Q: What does DFT-r2SCAN give for LaN5Si3 (space group P212121)?
A: The bulk modulus B0 is 178 GPa.

Task: estimate the DFT-r2SCAN result for ClFGe (space group Pnma).
Answer: cell volume per atom 21.6 A^3/atom

Q: What does r2SCAN+rVV10 give for BCNa (space group P63/mmc)?
A: The bulk modulus B0 is 145 GPa.

Q: What does r2SCAN+rVV10 give for Ni6Sb5Sm3 (space group P21/m)?
A: The cell volume per atom is 18.8 A^3/atom.

Task: estimate the DFT-r2SCAN result for CsLa2O8RbSi2 (space group P21).
Answer: bulk modulus B0 71 GPa

Q: What does DFT-HSE06 give for BiLaO3 (space group R-3)?
A: The computed direct band gap is 4.37 eV, the computed electronic band gap Eg with SOC included is 4.22 eV, the density ρ is 7.45 g cm⁻³ and the formation energy with respect to competing phases is 91 meV atom⁻¹.

Task: estimate the r2SCAN, at 300 K with vibrations result for HfTaNi (space group P4/mbm).
Answer: phonon-corrected volume V at 300 K from the r2SCAN meta-GGA 16.57 A^3/atom

Task: estimate the Boltzmann equation in r2SCAN+U result for BaMoO4 (barium molybdate(VI)) (space group P21/c) (temperature: 300, grain: 10).
Answer: average lattice thermal conductivity at 300 K from the Boltzmann transport equation with r2SCAN+U 1.01 W/(m·K), lowest directional κL at 300 K (r2SCAN+U, phonon BTE) 0.78 W/(m·K), lattice thermal conductivity anisotropy κ_max/κ_min at 300 K (r2SCAN+U, BTE) 1.70, r2SCAN+U BTE mode-averaged phonon linewidth normalized by frequency at 300 K 5.16 %, proportion of κ_lat due to intermode phonon tunnelling at 300 K (Boltzmann transport, r²SCAN+U) 37.48 % and mean phonon thermal conductivity κph at 300 K and 10 nm grain size from the Boltzmann transport equation with r2SCAN+U force constants 0.70 W/(m·K)

Task: estimate the DFT-r2SCAN result for AlN2SiTi4 (space group Amm2).
Answer: shear modulus 93 GPa and Young modulus 236 GPa

Q: What does PBEsol, with HSE06's band energies give for 2H-AlAuO2 (carriers: holes)?
A: The hole mobility along the highest-mobility axis (full matrix elements) is 100 cm²/(V s), the basal-plane hole mobility (tetragonal, trigonal or hexagonal crystal) is 100 cm²/(V s), the μh along c (tetragonal, trigonal or hexagonal) is 13 cm²/(V s), the hole weighted mobility μw is 650 cm²/(V s), the momentum relaxation time τm for holes is 33 fs and the absolute value of the Seebeck coefficient S at p = 10¹⁸ cm⁻³ (p-type, same model) is 610 μV/K.

Task: estimate the DFT-r2SCAN result for the Ge2O6Sn(20-21) surface (space group P-31m).
Answer: specific surface energy 1.55 J/m2

Task: estimate the full matrix elements in PBEsol, on HSE06's bands result for chalcopyrite copper aluminium ditelluride.
Answer: μh from full matrix elements 410 cm²/(V s)

Q: What does DFT-HSE06 give for 2H β-gallium monoselenide?
A: The computed band gap is 1.67 eV.
As measured, it has a band gap of 2.0 eV.

Q: What does DFT-r2SCAN give for the MnRh2Sc(110) surface (space group P4/mmm)?
A: The work function φ is 4.05 eV.

Task: estimate the r2SCAN+rVV10 result for F3O3Sb2 (space group R32).
Answer: shear modulus 44 GPa and Young modulus 100 GPa

Task: estimate the DFT-r2SCAN result for CN4Nb2Ti3 (space group R-3m).
Answer: Allen-Dynes logarithmic average frequency ωln calculated with the r2SCAN functional 24.8 meV, λL (clean limit, r2SCAN) 44 nm, clean-limit coherence length (r2SCAN) 20 nm, Fermi-surface variation of the superconducting energy gap Δ calculated with r2SCAN 31 % and λ⟨ω²⟩ (r2SCAN) 1259 meV²